{"compound": "Sc2PtPd", "space_group": "Fm-3m", "method": "SCAN", "density of states within about 0.2 eV of the Fermi level [states/eV per atom]": 0.566, "mean Fermi velocity [10⁵ m/s]": 6.595}
{"compound": "cubic perovskite barium germanate", "method": "DFT-PBE", "volume [Å³/atom]": 13}
{"compound": "GeTiO4", "space_group": "P21", "method": "DFT (r2SCAN)", "remark": "doubtful: it includes the strain energy of another functional's geometry", "energy of formation [eV/atom]": -2.5}
{"compound": "chromium tantalate", "space_group": "I41md", "method": "PBE+U", "volume [Å³/atom]": 11}
{"compound": "ReSeTe", "space_group": "P-3m1", "method": "DFT (r2SCAN)", "density of states within about 0.2 eV of the Fermi level [states/eV per atom]": 0.746}
{"compound": "boron nitride", "system": "isolated sheet", "method": "PET-MAD-S 1.6+D3(BJ) (machine-learned potential)", "mean in-plane Young's modulus of the sheet [N/m]": 247.8}
{"compound": "lutetium orthovanadate", "space_group": "P21", "method": "DFT-PBE", "energy of formation [eV/atom]": -2.8}
{"compound": "CuAu-ordered Ga2PAs", "method": "DFT (r2SCAN)", "computed smallest direct gap [eV]": 1.542, "lab value": "GaP0.5As0.5 (alloy, F-43m): smallest direct gap = 2.04 eV (polycrystal, 1e+17 carriers per cm³, 300 K, electroreflectance)"}
{"compound": "CoAg", "space_group": "P3m1", "system": "spins ferromagnetic", "method": "DFT (LDA)", "volume [Å³/atom]": 13}
{"compound": "WTaCN", "space_group": "Pm", "method": "DFT-PBEsol", "volume [Å³/atom]": 11}
{"compound": "digallium triselenide", "space_group": "P6122", "system": "pressurized to 3 GPa", "method": "DFT-PBEsol", "volume [Å³/atom]": 23, "lab value": "Ga2Se3 (Cc) at ambient pressure: volume = 24.56 Å³/atom (diffraction)"}
{"compound": "H2TaNbS6", "space_group": "R3", "method": "DFT-PBE", "remark": "doubtful: it includes the strain energy of another functional's geometry", "energy of formation [eV/atom]": -0.4}
{"compound": "ReSSe", "system": "isolated sheet", "method": "DFT-PBE", "work function [eV]": 4.3}
{"compound": "YRe2SiC", "space_group": "Cmcm", "system": "pressurized to 8 GPa", "method": "MACE-MPA-0 (machine-learned potential)", "remark": "doubtful: it relaxed to a cell whose proportions differ from the given one's by over 8%", "volume [Å³/atom]": 15}
{"compound": "alpha-Ti", "space_group": "P63/mmc", "system": "+2.4% biaxial strain in the (0001) plane", "method": "GFN1-xTB (tight binding)", "energy relative to the unstrained cell [meV/atom]": 18.16, "mean in-plane stress, positive in tension [GPa]": 5.593}
{"compound": "TaNb2V2N5", "space_group": "R3m", "system": "at 2 GPa", "method": "DFT-PBE", "computed band gap [eV]": 0.0}